Crystal; Symmetry; Case; Method; Remark; Calculated band-gap energy [eV]; experiment
GdMn2Si2; I4/mmm, tetragonal; -; HSE; -; 0.0; -
SrCa2Te3; P-3m1, trigonal; -; LDA; -; 1.7; -
Pd8Cu; I4/mmm, tetragonal; (110) surface plane, 5.8 Å film; HSE; -; 0.0; -
zircon-type YbVO4; -; -; HSE; doubtful: the run may have ended in a false, metastable or unconverged electronic or spin state; 0.0; band gap 3.79 eV (optical absorption)
Pd2AuCuSn4; -; (10-10) film, about 11 Å thick, with Pb for the outermost Sn; HISS+SOC; -; 0.0; -
Ba3Pd2Ge4; -; (110) film, about 8 Å thick (on the ordered crystal's own axes), with Pt for the outermost Pd; HSE; -; 0.0; -
LiHfZrN3; C2/m, monoclinic; -; GW (G0W0@PBEsol); -; 2.6; -
WRu5; P-62m; (10-10) surface, 12.2 Å film; HSE12s; -; 0.0; -
Cu2HgGeS3Te; Cm; (010) surface, 7.9 Å film; rev-vdW-DF2; -; 1.1; -
Sr3Al2SnGe; Imm2, orthorhombic; -; GGA-PBEsol; -; 0.0; -
ScAg2Zn; P4mm; (110) surface, 7.0 Å film; r²SCAN; -; 0.0; -
TiNbSi4; C2/m, monoclinic; -; HSEsol; -; 0.0; -
TaAlN2; P3m1; (11-20) surface, 7.8 Å film; AM05; -; 0.0; -
Ba4Mg5Y; -; (110) film, about 12 Å thick (on the ordered crystal's own axes), with Sr for the outermost Ba; HSE; -; 0.0; -
Sr3In2P4; Pnnm, orthorhombic; -; HSE; -; 1.3; -
LaYLu2O6; Pmn21; -; GGA-PBEsol; -; 4.4; -
Ru10SiGe; C2/m, monoclinic; -; LAK; -; 0.0; -
Mg5Pt6Al; Immm, orthorhombic; (001) surface plane, 12.4 Å film; HSE; -; 0.0; -
Hf2Ta3; C2/m, monoclinic; -; r²SCAN; -; 0.0; -
Li2BaSrBi2; P-3m1, trigonal; (11-20) surface plane, 7.4 Å film; GGA-PBEsol; -; 0.4; -
Au5Ag2Cu; I4/mmm; (100) surface, 10.0 Å film; HISS; -; 0.0; -
LiTlSe2; I-42d, tetragonal; (110) surface plane, 6.3 Å film; sX-LDA; -; 1.8; -
BeTl2SiTe4; I-42m, tetragonal; -; LDA; -; 0.3; -
La5Ag4Cu; P4/mmm; (101) surface, 3.6 Å film; HSE; -; 0.0; -
Ba4MgZnBi4; I222; -; r²SCAN; -; 0.7; -
In2Al; Fddd, orthorhombic; (010) surface plane, 9.7 Å film; HSE; -; 0.0; -
Mo2Si3C5; Imm2, orthorhombic; (010) surface plane, 7.6 Å film; LDA; -; 0.0; -
YScPd2; -; (110) film, about 7 Å thick, with Pt for the outermost Pd; HSE; -; 0.0; -
Ni5PdGe3; Amm2, orthorhombic; -; optB86b-vdW; -; 0.0; -
Sc3Ir2Co; Cmmm; (010) surface, 13.4 Å film; HSE; -; 0.0; -
La2Cu2O5; Pbam; (010) surface, 15.6 Å film; LDA; -; 0.0; -
Na2PtI6; R-3, rhombohedral; -; LDA; -; 0.9; -